{"formula": "orthorhombic WIrO5", "sg": "Amm2, #38", "case": "+1% uniaxial strain parallel to [010]", "xc": "DFT-r2SCAN", "mean atomic volume [Å3/atom]": 13}
{"formula": "NiMgCl4", "case": "sheet", "xc": "DFT-PBEsol", "largest local magnetic moment (spin contribution) [Bohr magnetons]": 1.426}
{"formula": "tetragonal Al3YLa2O9", "sg": "P4/mmm, #123", "xc": "MACE-MPA-0 (machine-learned potential)", "C44 [GPa]": 138.3, "ν_VRH": 0.240, "longitudinal sound velocity vl (polycrystalline) [km s⁻¹]": 7.726, "polycrystalline transverse sound velocity [km s⁻¹]": 4.520, "θD from the mean sound velocity [K]": 674.5}
{"formula": "Ge2N2O", "sg": "Cmc21", "xc": "PET-OMAD-S (machine-learned potential)", "mean atomic volume [Å3/atom]": 14, "observed": "volume 13.68 Å³/atom (diffraction)"}
{"formula": "ottemannite Sn2S3", "sg": "Pnma, #62", "case": "+2% biaxial strain parallel to (010)", "xc": "DFT-r2SCAN", "effective mass of electrons [m_0]": 0.78}
{"formula": "orthorhombic In2O3", "sg": "Pbcn, #60", "case": "+1% biaxial strain parallel to (001)", "xc": "MACE-MPA-0 (machine-learned potential)", "energy difference ΔE with respect to the unstrained lattice [meV atom⁻¹]": 2.100, "⟨σ∥⟩ (tension positive) [GPa]": 2.593}
{"formula": "monoclinic SnHfGeSi3N8", "sg": "Pm, #6", "case": "external pressure of 1.5 GPa", "xc": "DFT-PBE", "remark": "doubtful", "harmonic mean of the directional hole effective masses [m_0]": 1.565}
{"formula": "hexagonal GaTlS2", "sg": "P-6m2, #187", "xc": "r2SCAN+D3(BJ)", "ΔHf [eV atom⁻¹]": -0.5}